First-principles data

[DFT (LDA)] AgInSe2O8 (C2/m), S substituting for O (site 2 of 3), 1 in 32: calculated widest gap near the Fermi level = 1.232 eV, calculated gap between filled and empty levels = 1.232 eV
[mTASK] ordered AgInS1.5Se0.5 (C2): calculated widest gap near the Fermi level = 1.552 eV, calculated gap between filled and empty levels = 1.552 eV
[HISS] BaBOF3 (P21/c): calculated widest gap near the Fermi level = 9.903 eV, calculated gap between filled and empty levels = 9.903 eV
[B1WC] ordered HgS0.5Se0.25Te0.25 (Pmm2) (remark: doubtful): calculated widest gap near the Fermi level = 0.290 eV, calculated gap between filled and empty levels = 0.290 eV
[CAM-B3LYP] ordered CdS0.875Se0.125 (Pmm2): calculated widest gap near the Fermi level = 4.492 eV, calculated gap between filled and empty levels = 4.492 eV
[DFT-HSE06] monazite-type bismuth phosphate (P21/c), point defect Sb_P, 1 in 4: calculated widest gap near the Fermi level = 4.400 eV, calculated gap between filled and empty levels = 4.400 eV [experiment: undoped BiPO4 (P21/c): band gap 4.49 eV (powder, diffuse reflectance)]
[DFT-PBEsol] Zn5CdSSe5 (P3m1), point defect Ga_Zn (site 1 of 5), 1 in 15 (remark: doubtful: the moment doesn't fit the electron count, so bands are partly filled on this k-mesh): calculated widest gap near the Fermi level = 0.827 eV, calculated gap between filled and empty levels = 0.000 eV
[DFT-HSE06] zinc-blende BP (F-43m), In substituting for B, 1 in 27: calculated widest gap near the Fermi level = 1.647 eV, calculated gap between filled and empty levels = 1.647 eV [experiment: undoped BP (F-43m): band gap 2.1 eV (indirect)]